DFT results

CdCoC2O6 (R-3) by r2SCAN meta-GGA -> highest spin moment of any atom 2.712 μB, energy relative to the composition-weighted average of CdCO3 and CoCO3 in their R-3c forms -0.306 meV per atom
(100)-oriented Ni3Fe surface (I4/mmm), 7.0-Å-thick slab by DFT (PBEsol) -> electronic DOS in a window of about ±0.2 eV centered on the Fermi energy 1.125 states/eV per atom, electron spin polarization in an energy window around EF -64.85 %, highest spin moment of any atom 2.989 μB
niccolite (nickel arsenide), (10-10)-oriented surface, 6.3-Å-thick slab by DFT (PBE) -> electronic DOS in a window of about ±0.2 eV centered on the Fermi energy 0.877 states/eV per atom
HfSeTe, I-on-Te substitution in a sheet, I doping level: 14.3% by HSE06 hybrid DFT (remark: doubtful) -> M_tot per cell 1 μB, highest spin moment of any atom 0.212 μB
TiMo2 (Fmmm) by DFT-LDA (remark: doubtful: it includes the strain energy of another functional's geometry) -> E_f -0.1 eV/atom
YSc2N3 (C2/m), neutral vacancy on the Sc sublattice (site 1 of 3), 24-atom supercell by DFT (PBE) -> mean outward relaxation of the nearest neighbours around the defect 0.126 Å, maximum atomic displacement in the host lattice 0.134 Å
ZnCd3O4 (P-43m) by revPBE -> volume per atom 16 Å3/atom
(111)-oriented L12 Ni3Mn surface (Pm-3m), 4.0-Å-thick slab by DFT (PBEsol) -> work function Φ 4.9 eV
Nb2C (P-3m1), (10-10) surface, 10.9 Å film by DFT (PBEsol) -> electronic DOS in a window of about ±0.2 eV centered on the Fermi energy 0.673 states/eV per atom
TiWRu2 (P4/mmm), (110) surface, 6.3 Å film by r2SCAN meta-GGA -> work function Φ 4.6 eV
CoNiSi4 (P4/nmm) by DFT (PBEsol) -> volume per atom 13 Å3/atom
GeCO4 (Cc) by DFT (PBE) (remark: doubtful) -> direction-averaged hole mass mh (harmonic mean) 4.747 m₀
magnesium metagermanate (MgGeO3) (C2/m), (001)-oriented surface, 11.5-Å-thick slab by DFT (PBE) -> surface energy per unit area 1.2 J/m2
(110)-oriented CsKF2 surface (P4/mmm), 8.6-Å-thick slab by r²SCAN+D3(BJ) -> E_vac − E_VBM 5.5 eV
graphite (carbon) (P63/mmc), 2D sheet, thickness of 3 layers by DFT-LDA (remark: doubtful) -> work function Φ 4.5 eV [expt.: C (graphene, P63/mmc): work function 4.5 eV (monolayer, UPS)]
(10-10)-oriented Sc2InN3 surface (P-3m1), 5.6-Å-thick slab by DFT (PBEsol) -> work function Φ 2.9 eV